ScNi2Al3 in P63/mmc, neutral Al antisite on the Ni site (AlNi), cell size N_atoms = 48 by MVS -> DOS within ~0.4 eV of EF 0.380 states/eV per atom
Fe2AlB2 in P4/mbm by PBEsol+DMFT -> highest long-lived on-site d-electron moment in the paramagnetic (PM) phase 0.806 Bohr magnetons, max. instantaneous d moment 1.797 Bohr magnetons
A15 Mo3Sn in Pm-3n by TM -> DOS within ~0.4 eV of EF 0.582 states/eV per atom
PtGaAl4 (110) in I41/amd, film thickness 8.4 Å by PET-OMat-S (machine-learned potential) -> surface formation energy 1.10 J m⁻²
V2MoRu in P4/mmm, substitutional Ag on the Ru site (Ag_{Ru}), 1 out of 8 by DFT (PBEsol) -> DOS within ~0.4 eV of EF 0.732 states/eV per atom
Y5PtZn4 in P4/mmm, (101) surface, 10.4 Å film by HSEsol -> workfunction 3.38 eV
AlIn5Ga2Te2Se6 in Pm by PET-MAD-S 1.6+D3(BJ) (machine-learned potential) -> enthalpy of formation -0.60 eV atom⁻¹
NiAgCu2 in I4/mmm by DFT (PBEsol) -> bulk modulus B 166 GPa
K3LaF6 in C2/m by HSE06 hybrid DFT -> enthalpy of formation -3.40 eV atom⁻¹
Cd3Hg2STe4 in R3m by r2SCAN meta-GGA (remark: doubtful: the gap is so narrow that the bands may be inverted) -> mh* (harmonic average over directions) 0.069 m₀
CdZn3O4 in Pmm2, Al substituting for Zn (site 2 of 2), 1 in 12 by r2SCAN meta-GGA -> theoretical maximum gap around the Fermi energy 0.716 eV, theoretical energy gap between occupied and unoccupied states 0.000 eV [measured: CdZn3O4 (alloy, P63mc): band gap 2.46 eV (film, near-band-edge luminescence)]
YZn2Ge2 in Cmcm by mBEEF (remark: doubtful: it includes the strain energy of another functional's geometry) -> enthalpy of formation -0.39 eV atom⁻¹
TaCoNi (100) in I4mm, film thickness 7.8 Å by EAM (force field) -> surface formation energy 2.20 J m⁻²
gadolinium ditelluride (100) in P4/nmm, film thickness 8.8 Å by DFT (PBEsol) -> surface formation energy 0.55 J m⁻²
FePd2Cu (100) in I4/mmm, film thickness 9.7 Å by HSE06 hybrid DFT (remark: doubtful: the cells may be in different spin or electronic states, so their differences needn't come from the stated change) -> DOS within ~0.2 eV of EF 0.200 states/eV per atom, spin polarization ratio near the Fermi energy -15.49 %, largest atomic spin magnetic moment 3.751 Bohr magnetons
LaYAgCu in F-43m by PET-OMAD-S (machine-learned potential) -> V/N 23.5 Å^3/atom
fluorite-type platinum dialuminide, substitutional vanadium on the Pt site, 1 out of 8 by HISS -> DOS within ~0.4 eV of EF 0.316 states/eV per atom, spin polarization ratio near the Fermi energy 1.51 %, total magnetic moment per cell 4.624 Bohr magnetons, largest atomic spin magnetic moment 3.304 Bohr magnetons
tetragonal Br2 Cl4 Cs2 Ir1 in I4/mmm, tetragonal, Bi incorporated on the Ir sublattice, site fraction 1/4 by DFT (PBEsol) -> DOS within ~0.4 eV of EF 0.573 states/eV per atom, spin polarization ratio near the Fermi energy -31.03 %, total magnetic moment per cell 3.819 Bohr magnetons, largest atomic spin magnetic moment 0.629 Bohr magnetons
SrNiGe2 in Cmmm by DFT (PBEsol) -> DOS within ~0.2 eV of EF 0.509 states/eV per atom
VCo5 in Cmmm by vdW-DF-cx (remark: doubtful) -> DOS within ~0.2 eV of EF 1.359 states/eV per atom, spin polarization ratio near the Fermi energy -22.62 %, largest atomic spin magnetic moment 0.989 Bohr magnetons
La3CoBi in R-3m, substitutional Si on the Bi site (SiBi), 1 out of 7 by r2SCAN meta-GGA -> substitutional energy 1.49 eV
zinc-blende AlAs in F-43m, Sn substituting for Al, 25% Sn by DFT-LDA (remark: doubtful) -> total magnetic moment per cell 0.000 Bohr magnetons, largest atomic spin magnetic moment 0.000 Bohr magnetons
NbRh5In4 in P4/mmm, (101) surface, 11.9 Å film by r2SCAN meta-GGA -> surface formation energy 1.79 J m⁻²
TaWB2 in Pm by AM05 -> theoretical band gap 0.00 eV